Calculated properties

compound  space group  system  functional  remark  result  observed
SrCa3Hf2Sn2O12  P-4  -  PBE0  -  calculated band gap 6.65 eV  -
CsAsSe2  P21/c  neutral As vacancy (site 1 of 2), supercell of 32 atoms  PBEsol  -  mean outward shift of the defect site's first shell of neighbours -0.796 Å; largest shift of a host atom 2.233 Å  -
(001)-oriented rutile-type IrO2 surface  -  4.7 Å thick  PBEsol  -  mean distance to the nearest neighbour 1.905 Å; distance between the film's outermost nuclei 3.097 Å; shortest distance between two atoms 1.880 Å  -
Cs2MnS2  Ibam  -  PBEsol+U  -  magnetic moment 1.00 μB per atom  -
Ti8C5  R-3m  neutral C vacancy (site 1 of 3), Ti-rich environment, 26 atoms per supercell  SevenNet-l3i5 (machine-learned potential)  -  formation energy 0.71 eV  -
In2TeSe  Cm  2D form, 2-layer slab  LDA  doubtful  electron affinity 4.40 eV  -
(010)-oriented 2-MnP4 surface  -  5.4 Å thick  PBE  doubtful  mean distance to the nearest neighbour 2.210 Å; distance between the film's outermost nuclei 3.602 Å; shortest distance between two atoms 2.201 Å  -
(010)-oriented Ta2AsP surface  Imm2  6.8 Å thick  PBEsol  -  mean distance to the nearest neighbour 2.502 Å; distance between the film's outermost nuclei 5.616 Å; shortest distance between two atoms 2.466 Å  -
(001)-oriented FeTi2S4 surface  C2/m  15.2 Å thick  MACE-MPA-0 (machine-learned potential)  -  surface energy 1.28 J/m²  -
(11-20)-oriented wurtzite SiC surface  -  hydrogen-terminated film, 6.2 Å thick  HSE06@PBE  -  electron affinity 1.51 eV  -
hexagonal NiSe  P63/mmc  (10-10) surface, 6.3 Å film  PET-OMat-S (machine-learned potential)  -  surface energy 0.40 J/m²  -
HfCoNiSi2  C2/m  Ge-on-Si substitution (next to 3 Co, 1 Ni and 1 Si), substituted fraction x = 1/12  r2SCAN+SOC  -  density of states within about 0.4 eV of the Fermi level 0.598 states/eV per atom  -
(100)-oriented marcasite-type FeSe2 surface  Pnnm  11.7 Å thick  PBE  doubtful  calculated band gap 0.00 eV  bulk FeSe2 (Pnnm): band gap = 0.9 eV
In2SeS  P3m1  2D form, 1 ML  HSE06@PBE  doubtful  ionization energy 6.56 eV  -
(110)-oriented Mo surface  -  6.7 Å thick  PBE  -  work function 4.74 eV  work function = 4.95 eV ((110) face)
NiAs-type CrTe  -  -  RPBE  -  magnetic moment 1.95 μB per atom  saturation moment per atom = 1.2 μB (hexagonal pyrrhotite structure, 0 K)
TaWMo3P5  P3m1  -  LDA  -  density of states within about 0.4 eV of the Fermi level 0.413 states/eV per atom  -
YSc2N3  I4/mmm  -  PET-OMAD-S+D3(BJ) (machine-learned potential)  -  elastic constant C44 144.0 GPa; Poisson's ratio (Hill average) 0.185; longitudinal speed of sound in a polycrystal 8.825 km/s; transverse speed of sound in a polycrystal 5.487 km/s; elastic Debye temperature 786.8 K  -
(001)-oriented KSbS2 surface  C2/c  8.9 Å thick  r2SCAN  -  ionization energy 4.84 eV  -
HfB2  -  (11-20) film, about 8 Å thick, with Sc for the outermost Hf  PBEsol  -  work function 3.73 eV  -
TiTaAl4  Amm2  (010) surface, 7.7 Å film  PET-MAD-S 1.6 (machine-learned potential)  -  surface energy 1.96 J/m²  -
BN  -  neutral N antisite on the B site in a sheet, supercell of 32 atoms  PBE  -  electron affinity 1.24 eV  -
(100)-oriented ε-Au3In surface  -  7.1 Å thick  PBEsol  -  mean distance to the nearest neighbour 2.906 Å; distance between the film's outermost nuclei 5.043 Å; shortest distance between two atoms 2.871 Å  -
NbS2  P63/mmc  neutral Nb vacancy, supercell of 24 atoms  PBE+D3(BJ)  -  density of states within about 0.4 eV of the Fermi level 0.615 states/eV per atom  -
(11-20)-oriented Al2PSb surface  P3m1  4.1 Å thick  PBEsol  -  mean distance to the nearest neighbour 2.385 Å; distance between the film's outermost nuclei 2.997 Å; shortest distance between two atoms 2.303 Å  -
InGaSSe  P63mc  sheet, 4 layers  HSE06@PBE  -  calculated smallest direct gap 1.545 eV  -
NaGeI3  P21/m  2D form, 1 ML  LDA  -  ionization energy 6.24 eV  -
BiSbSe3  R3m  2D form, 3-layer slab  PBE+D3(BJ)  -  calculated smallest direct gap 0.272 eV  -
PdAsSe  P213  (110) surface, 8.6 Å film  r2SCAN  -  surface energy 0.77 J/m²  -
(001)-oriented PdAu2 surface  I4/mmm  6.0 Å thick  PBEsol  -  surface energy 1.28 J/m²  -
TaNb2N3  P-62m  -  PBEsol  -  lattice constant a 5.078 Å; lattice constant c 2.862 Å  -
CuSn4  Ccce  -  PBE  -  formation energy 0.03 eV per atom  -